DFT results

Task: estimate the HSE06 result for Zn3Sn3Se2Te4 (space group C2/m, monoclinic).
Answer: theoretical bandgap 0.00 eV

Task: estimate the r2SCAN result for zinc-blende BeS (space group F-43m) (+1.5% biaxial strain in the (111) plane).
Answer: CBM effective mass 0.37 m₀

Task: estimate the DD-RSH-CAM result for CO2 (space group Pbcn).
Answer: theoretical bandgap 12.40 eV

Task: estimate the r2SCAN result for BaSrMgS2I2 (space group Cmcm).
Answer: average volume per atom 31.0 Å³/atom

Q: What does BLYP+D3(BJ) give for CsAuC2 (space group P42/mmc, tetragonal)?
A: The min. optical phonon freq. at Γ (imag. as negative) is 22.06 cm-1.

Task: estimate the PBEsol result for Sr3Cd2O5 (space group Immm).
Answer: formation energy -2.00 eV atom⁻¹

Task: estimate the OFR2 result for ordered HgGa1.5Al0.5In (space group Immm, orthorhombic).
Answer: formation energy 0.10 eV atom⁻¹

Task: estimate the rMS-RPBEl result for L12 TiPd3 (space group Pm-3m) (-2.4% uniaxial strain along [111]).
Answer: average volume per atom 14.6 Å³/atom
When unstrained TiPd3 (Pm-3m) is measured, the volume is 13.94 Å³/atom (diffraction).